DFT results

NaCu3O4 (Pm-3n, #223) / r²SCAN / density: 5.84 g/cm³ / energy above competing phases: 37 meV/atom / cohesive energy: 3.94 eV/atom / states at Fermi level: 0.29 per eV per atom
IrPt3Ag4As (Amm2, #38) / r²SCAN+rVV10 / bulk modulus: 175 GPa
TiRuAl2Si2 (F222) / r²SCAN / magnetic moment: 0.00 μB/atom
K2Mg3Te4 (C222, #21) / r²SCAN+rVV10 / formation energy: -1.13 eV/atom
Hg2CdZnTe4 (P-42m) / r²SCAN+rVV10 / bulk modulus: 45 GPa
Lu2SnS5 (Imm2, #44) / r²SCAN / shear modulus: 27 GPa / Young's modulus: 68 GPa
BiTaO4 (Pnna, #52), (111) slab / r²SCAN / surface energy: 0.93 J/m2
HoHg3 (P63/mmc, #194) / the Hubbard-I limit (on PBEsol, with multiplets scaled to measurement) / f ion's valence in the Hubbard-I limit: 3 / energy to bring an electron from the filled bands into the f shell, in the Hubbard-I limit: 1.7 eV